DFT results

PET-OMAD-S (machine-learned potential) gives LiNbO3-type magnesium metasilicate an elastic stiffness c44 of 138.7 GPa, an isotropic Poisson ratio (VRH) of 0.239, a vL (polycrystal) of 10.38 km/s, a polycrystalline shear wave velocity of 6.080 km/s and a ΘD (elastic) of 986.2 K. As measured, MgSiO3 (Pnma) has a transverse speed of sound of 6.56 km/s (isotropic average of Brillouin elastic constants). As measured, MgSiO3 (enstatite, Pbca) has a Poisson's ratio of 0.22 and a Debye temperature of 731 K (298 K, from elastic constants, from room-temperature elastic moduli). As measured, MgSiO3 (perovskite, Pnma) has a longitudinal speed of sound of 10.94 km/s (298 K, isotropic average).

DFT-r2SCAN gives Cd3Zn3Se2Te4 (space group Cm) a formation energy from the elements of -0.60 eV atom⁻¹.

BLYP gives In4GeSb2S (space group I-42m) a theoretical band gap of 0.00 eV.

PBEsol+DMFT predicts that ScTiN (space group P3m1) (on the lattice of ScZrN) has a largest local d moment surviving at long times in the paramagnet of 0.146 μB, a largest instantaneous d-electron local moment of 1.515 μB and a m*/m_band of 1.123.